ordered Ga0.25Al0.75N (No. 215) by PET-MAD-S 1.6 (machine-learned potential) → volume 11 Å3/atom
In2Al2NSb3 (No. 25) by PBEsol → volume 25 Å3/atom
SrSb (No. 194) by BLYP → volume 40 Å3/atom
VIr2Zn (No. 123) by r2SCAN → volume 14 Å3/atom
Lu3N2 (No. 164) by HSE06 → volume 17 Å3/atom
Zr4AuInN2 (No. 187) by LDA → volume 16 Å3/atom
Al4NPAs2 (No. 111), +1% biaxial strain in the (001) plane by TM → volume 18 Å3/atom
HfCu2 (No. 139) by r2SCAN → volume 15 Å3/atom
Hf5Al (Cmmm) by HSE06 → volume 21 Å3/atom
ordered HfZr0.5Ti0.5Si (No. 42) by r2SCAN → volume 18 Å3/atom
Ag3AuSe2 (No. 155) by HSE06 → volume 23 Å3/atom; vs observed: Ag3AuSe2 (I4132): volume = 20.52 Å³/atom (diffraction)
Ba2LaRuO6 (No. 2), +0.5% biaxial strain in the (100) plane by HSE06 (remark: not the ground state) → volume 16 Å3/atom; vs observed: unstrained Ba2LaRuO6 (P-1): volume = 15.59 Å³/atom (diffraction)
CaGeAs2 (No. 122) by r2SCAN → volume 26 Å3/atom
ordered Cd0.25Zn0.75Se0.5S0.25Te0.25 (No. 8) by HSE06 → volume 25 Å3/atom
CaSnTeO6 (No. 149) by PBEsol → volume 13 Å3/atom
BaZnO2 (P3121), -1% uniaxial strain along [1-100] by Hartree-Fock → volume 18 Å3/atom; vs observed: unstrained BaZnO2 (P3121): volume = 17.00 Å³/atom (diffraction)